| Compound | Space group | System | Method | Remark | Result | expt. |
|---|---|---|---|---|---|---|
| MoAs | P-6m2, no. 187 | -1% uniaxial strain along [0001] | DFT (PBEsol) | - | V/N 15.8 Å³ per atom | - |
| Zn2Zr3Hf | P4mm, no. 99 | on the lattice of HfZr3Au2 | DFT (PBEsol) | - | intrinsic resistivity at 300 K 62.9 μΩ-cm | - |
| CaTiO3 | R-3 | - | PET-OMAD-S (machine-learned potential) | - | V/N 11.9 Å³ per atom | CaTiO3 (Pnma): volume = 11.18 Å³/atom (diffraction) |
| La4PAsSb2 | P2/m, no. 10 | - | r²SCAN+D3(BJ)-ATM+SOC | - | DOS near E_F (about ±0.2 eV) 0.085 states/eV per atom | - |
| RbSnH | P21/m | - | r2SCAN meta-GGA | - | hole effective mass (harmonic mean over directions) 0.711 m₀ | - |
| GaInAl2AsSb3 | Amm2, no. 38 | - | r2SCAN meta-GGA | - | calculated band gap 0.00 eV | - |
| AuNb | Pmma, no. 51 | - | r²SCAN+rVV10 | - | DOS near E_F (about ±0.2 eV) 0.663 states/eV per atom; mean magnitude of the group velocity on the Fermi surface 4.864 10⁵ m/s; Drude plasma energy ħω_p averaged over directions 5.322 eV; directionally averaged resistivity–mean free path product 9.742 10⁻¹⁶ Ω m² | - |
| KHClI | Pm, no. 6 | - | DFT-LDA | - | electron effective mass m* 0.35 m₀ | - |
| Zr2InN | R-3m | - | DFT-LDA | - | V/N 16.7 Å³ per atom | - |
| Au2ZnGeS4 | I-4 | - | DFT (PBEsol) | - | V/N 20.7 Å³ per atom | - |
| CdSr2BaTe4 | P2/m, no. 10 | - | r2SCAN meta-GGA | doubtful | ε_∞ (isotropic average) 6.744; orientationally averaged refractive index in the long-wavelength limit 2.597 | - |
| V3Ti2 | Fmmm, no. 69 | - | HSE06 hybrid DFT | - | DOS near E_F (about ±0.2 eV) 1.161 states/eV per atom | - |
| Sn6Se5Te | C2/m | on the lattice of Pb6Se5Te | r2SCAN meta-GGA | - | mean nearest-neighbour distance 2.947 Å; Sn-site bond length averaged over the 6 nearest neighbours 3.123 Å | - |
| CdFrICl2 | P4/mmm, no. 123 | - | DFT (PBEsol) | - | E_form -1.32 eV atom⁻¹ | - |
| L21 GaCo2Ta | - | - | PBEsol+DMFT | - | maximum PM-phase persistent d-shell moment 0.496 μ_B; maximum instantaneous local moment of a d shell 1.461 μ_B; m*/m_band 1.881 | - |
| Zn3HgO4 | P-4m2, no. 115 | - | r2SCAN meta-GGA | without LO-TO splitting | highest optical phonon frequency at Γ 528 cm⁻¹ | - |